Computed values

| crystal | symmetry | system | lab value | functional | remark | bulk modulus [GPa] |
|---|---|---|---|---|---|---|
| CdTl2SiS4 | I-42m | on the lattice of Tl2CdGeS4 | - | MACE-MPA-0 (machine-learned potential) | - | 26 |
| ordered MnHgSe0.5Te1.5 | Cm | - | - | MACE-MPA-0 (machine-learned potential) | - | 41 |
| ScLuCs2Se4 | R-3m | - | - | DFT (PBEsol) | - | 41 |
| GaAg2Ba | R-3m | - | - | PET-OMAD-S (machine-learned potential) | - | 44 |
| ZrTaPt8 | Cmmm | - | - | MACE-MPA-0 (machine-learned potential) | - | 218 |
| NiCo2Ru2 | I4mm | - | - | PET-OMat-S (machine-learned potential) | - | 200 |
| Hg2MgS2Se | Cmc21 | - | - | PET-OMat-S (machine-learned potential) | - | 48 |
| Pd2Li | Fd-3m | - | - | DFT (PBEsol) | - | 108 |
| CoNi12Au3 | P4/mmm | - | - | PET-OMat-S (machine-learned potential) | - | 188 |
| Ni2KSe2 | I4/mmm | on the lattice of KNi2S2 | - | r2SCAN meta-GGA | - | 79 |
| In2AlP2As | Cm | - | - | r2SCAN meta-GGA | - | 71 |
| Tl2GaFe3 | P4/mmm | - | - | MACE-MPA-0 (machine-learned potential) | - | 65 |
| Ni2GeSe4 | Fd-3m | - | - | DFT (PBEsol) | - | 82 |
| IrMn2 | C2/m | - | - | PET-OMat-S (machine-learned potential) | - | 260 |
| Ni6Pt2Fe | C2/m | - | - | EAM (force field) | - | 183 |
| MgSiN2 (magnesium silicon nitride) | Cm | on the lattice of MgGeN2 | unstrained MgSiN2 (Pna21): bulk modulus = 184 GPa (powder) | SevenNet-l3i5+D3(BJ) (machine-learned potential) | - | 114 |
| SnSc3 | Pm-3m | - | - | WC | - | 70 |
| Ti3Se2Te4 | P-3m1 | - | - | rVV10 | - | 36 |
| TaIr3Al2 | P4/mmm | at 5 GPa | - | PET-MAD-S 1.6 (machine-learned potential) | - | 240 |
| Cu3AuMg2 | R-3m | - | - | EAM (force field) | doubtful: it relaxed to a cell whose proportions differ from the given one's by over 8% | 102 |
| SbGaCl6 | R-3 | - | - | SevenNet-0 (machine-learned potential) | - | 16 |
| Pd6Ba2GeAs | R-3m | - | - | PET-OMat-S (machine-learned potential) | - | 81 |
| pyrite-type silica | - | - | SiO2 (amorphous, fused quartz): bulk modulus = 36.5 GPa | r2SCAN meta-GGA | - | 351 |
| La2Pd4Pt2Al | C2/m | - | - | PET-OMat-S (machine-learned potential) | - | 116 |